DFT results

Formula & Space group & System & experimental value & Functional & Result \\
\hline
berlinite-type GaPO4 & - & at 8 GPa & GaPO4 (P3121) at ambient pressure: electronic permittivity 2.57 (optical); GaPO4 (quartz type, P3121) at ambient pressure: refractive index 1.603 (at 589 nm) & DFT-LDA & lowest q = 0 optical phonon frequency ν_opt (minus sign if imaginary) 53.82 cm-1; average electronic part of the relative permittivity 3.033; zero-frequency electronic refractive index (directional average) 1.742; double refraction (n_e − n_o) 0.022 \\
Zn4S2SeTe & P3m1 & - & - & Stillinger-Weber (force field) & lowest q = 0 optical phonon frequency ν_opt (minus sign if imaginary) 55.73 cm-1 \\
β-AgI & - & - & electronic permittivity 4.2 (β (wurtzite)), refractive index 2.21 (iodargyrite, at 589 nm) & GGA-PBE & lowest q = 0 optical phonon frequency ν_opt (minus sign if imaginary) 21.17 cm-1; average electronic part of the relative permittivity 5.049; zero-frequency electronic refractive index (directional average) 2.247 \\
ordered Si0.5Ge0.5 & P6_3mc & - & - & GGA-PBEsol & lowest q = 0 optical phonon frequency ν_opt (minus sign if imaginary) 51.14 cm-1 \\
CoNiSiS4 & Cm & - & - & MACE-MPA-0 (machine-learned potential) & lowest q = 0 optical phonon frequency ν_opt (minus sign if imaginary) 88.09 cm-1 \\
GaAl3Sb2As2 & Pm & -1% uniaxial strain along [010] & - & GGA-PBEsol & lowest q = 0 optical phonon frequency ν_opt (minus sign if imaginary) 47.13 cm-1 \\
TiSiO4 & Cmmm & - & - & DFT-LDA & lowest q = 0 optical phonon frequency ν_opt (minus sign if imaginary) 115.0 cm-1 \\
TiWAl6 & P4/mmm & - & - & GGA-PBEsol & lowest q = 0 optical phonon frequency ν_opt (minus sign if imaginary) 132.2 cm-1 \\
InSbPAs & Pmm2 & on the lattice of InGaPAs & - & GGA-PBEsol & lowest q = 0 optical phonon frequency ν_opt (minus sign if imaginary) -74.27 cm-1 \\
Ba2SnTiO6 & P4/mmm & +4.5% biaxial strain in the (001) plane & - & PET-OMat-S (machine-learned potential) & lowest q = 0 optical phonon frequency ν_opt (minus sign if imaginary) -295.4 cm-1 \\
Nb4CN2 & I4/mmm & - & - & SevenNet-0 (machine-learned potential) & lowest q = 0 optical phonon frequency ν_opt (minus sign if imaginary) 49.27 cm-1 \\
TiIrCo2 & P4/mmm & - & - & DFT-LDA & lowest q = 0 optical phonon frequency ν_opt (minus sign if imaginary) 167.8 cm-1 \\
WMo2C3 & P-6m2 & at 6 GPa & - & GGA-PBEsol & lowest q = 0 optical phonon frequency ν_opt (minus sign if imaginary) 173.2 cm-1 \\
ordered Zn2Sb0.5As0.5 & P4mm & - & - & PET-MAD-S 1.6 (machine-learned potential) & lowest q = 0 optical phonon frequency ν_opt (minus sign if imaginary) -50.70 cm-1 \\
In10P8SbAs & Pm & - & - & PET-MAD-S 1.6+D3(BJ) (machine-learned potential) & lowest q = 0 optical phonon frequency ν_opt (minus sign if imaginary) 31.60 cm-1 \\
AgPdAl2 & Fm-3m & on the lattice of LiPdAl2 & - & PET-OMAD-S (machine-learned potential) & lowest q = 0 optical phonon frequency ν_opt (minus sign if imaginary) 121.3 cm-1 \\
Cd2Hg2S3Te & P3m1 & - & - & PBE+D3 & lowest q = 0 optical phonon frequency ν_opt (minus sign if imaginary) 18.32 cm-1 \\
high tridymite (SiO2) & - & +1.6% uniaxial strain along [0001], other dimensions held & - & RPBE & lowest q = 0 optical phonon frequency ν_opt (minus sign if imaginary) -97.37 cm-1 \\
Pb2TiSnO6 & Pmm2 & - & - & MACE-MPA-0 (machine-learned potential) & lowest q = 0 optical phonon frequency ν_opt (minus sign if imaginary) -40.92 cm-1 \\
wurtzite AlAs & P6_3mc & +0.75% uniaxial strain along [1-100] & - & GGA-PBE & lowest q = 0 optical phonon frequency ν_opt (minus sign if imaginary) 70.49 cm-1 \\
AgGaSn & I4mm & - & - & MACE-MPA-0 (machine-learned potential) & lowest q = 0 optical phonon frequency ν_opt (minus sign if imaginary) 26.12 cm-1 \\
KNbCl6 & F-43m & +2.4% biaxial strain in the (001) plane, other dimensions held & - & SevenNet-l3i5+D3(BJ) (machine-learned potential) & lowest q = 0 optical phonon frequency ν_opt (minus sign if imaginary) -26.62 cm-1 \\
Si2N2O & Cmc21 & at 4 GPa & - & GGA-PBEsol & lowest q = 0 optical phonon frequency ν_opt (minus sign if imaginary) 197.2 cm-1 \\
Ga5AlAs6 & Cm & - & - & SevenNet-0 (machine-learned potential) & lowest q = 0 optical phonon frequency ν_opt (minus sign if imaginary) 58.32 cm-1 \\